Simulation summary

| Crystal | Symmetry | Method | Bulk modulus [GPa] | experimental value |
|---|---|---|---|---|
| Cs2WF7 | Pnma | r2SCAN+U | 17 | - |
| rhombohedral In2 Nb1 Se6 Ta2 | R32, no. 155 | r2SCAN+rVV10 | 47 | - |
| cubic Ca6 O8 Ru1 | Fm-3m, no. 225 | r2SCAN | 113 | - |
| cubic Ca1 In1 | Pm-3m, no. 221 | r2SCAN | 38 | - |
| Bi12MnIn3O28 | P1 | r2SCAN | 107 | - |
| tetragonal Co7 Fe3 | P4/mmm, no. 123 | r2SCAN | 199 | - |
| orthorhombic Ru3 Sc2 W1 | Cmmm, no. 65 | r2SCAN | 195 | - |
| SrCa2Ag | Cmcm | r2SCAN | 21 | - |
| Ga8Sb7As | F-43m | r2SCAN+rVV10 | 57 | - |
| orthorhombic As1 C2 Sc4 | Cmcm, no. 63 | PBEsol | 122 | - |
| hexagonal Ca2 Ni6 P3 | P-62m, no. 189 | r2SCAN | 130 | - |
| tetragonal As2 Ba2 P1 Pt4 | I-4m2, no. 119 | r2SCAN | 106 | - |
| monoclinic Al2 Be1 N4 Si1 | Pc, no. 7 | r2SCAN | 221 | - |
| tetragonal Cu3 Ni4 | I4/mmm, no. 139 | r2SCAN | 192 | - |
| BiSc2O2 | I4/mmm | PBEsol | 85 | - |
| orthorhombic Ag1 S3 Ta1 | Cmcm, no. 63 | r2SCAN | 93 | - |
| monoclinic Cd31 Fe1 O16 Te16 | C2, no. 5 | r2SCAN | 66 | - |
| orthorhombic As1 Cd1 Hg1 I1 | Pmma, no. 51 | r2SCAN+rVV10 | 27 | - |
| YBO3 | Cmcm | r2SCAN | 176 | YBO3 (monoclinic pseudo-vaterite, C2/c): bulk modulus 164 GPa (high-pressure powder XRD) |
| tetragonal Bi1 In4 Se3 | I4/mmm, no. 139 | r2SCAN+rVV10 | 58 | - |
| orthorhombic Na3 O6 Sb1 Sr2 | Fddd, no. 70 | r2SCAN | 71 | - |
| orthorhombic Al2 N2 O3 Si1 Sr1 | P2_12_12_1, no. 19 | r2SCAN | 131 | - |
| wurtsalt ZnZrN2 | P3m1 | r2SCAN | 193 | - |
| monoclinic O2 Sr1 | C2/c, no. 15 | r2SCAN+rVV10 | 53 | - |